{"formula": "B1 zirconium nitride", "xc": "PBE", "V/N [Å³ per atom]": 12.0, "measured": "volume 11.99 Å³/atom (diffraction)"}
{"formula": "Hg2AsI", "sg": "R3m", "xc": "LDA", "V/N [Å³ per atom]": 31.5}
{"formula": "HfZrTi2Ge4Si4", "sg": "C2", "case": "[100] axis strained uniaxially by +2.4%", "xc": "CHGNet 0.3.0 (machine-learned potential)", "V/N [Å³ per atom]": 16.6}
{"formula": "thortveitite-type indium disilicate", "xc": "PBEsol", "V/N [Å³ per atom]": 12.1, "measured": "volume 11.89 Å³/atom (300 K, diffraction)"}
{"formula": "beta-InGaO3", "xc": "SevenNet-0 (machine-learned potential)", "V/N [Å³ per atom]": 12.1, "measured": "InGaO3 (P63/mmc): volume 11.42 Å³/atom (diffraction)"}
{"formula": "Pb5OS4", "sg": "I4/mmm", "xc": "LDA", "V/N [Å³ per atom]": 23.0}
{"formula": "AgCu5Sn2", "sg": "Pm", "case": "[100] axis strained uniaxially by +0.75%", "xc": "LDA", "V/N [Å³ per atom]": 14.2}
{"formula": "Cu2ZnSnS4 (CZTS)", "sg": "I-42m", "case": "[001] axis strained uniaxially by -1.6%", "xc": "PBEsol", "V/N [Å³ per atom]": 19.4, "measured": "unstrained Cu2ZnSnS4 (I-4): volume 20.02 Å³/atom (293 K, diffraction)"}
{"formula": "delafossite LuAgO2", "case": "under 1.5 GPa pressure", "xc": "PET-MAD-S 1.6+D3(BJ) (machine-learned potential)", "V/N [Å³ per atom]": 15.2}
{"formula": "Ta2W2C3N", "sg": "Fmm2", "xc": "PET-MAD-S 1.6 (machine-learned potential)", "V/N [Å³ per atom]": 10.8}
{"formula": "Nb2WMoSe8", "sg": "Imm2", "xc": "LDA", "V/N [Å³ per atom]": 20.5}
{"formula": "Hf2SnO6", "sg": "Immm", "xc": "SevenNet-l3i5 (machine-learned potential)", "V/N [Å³ per atom]": 11.1}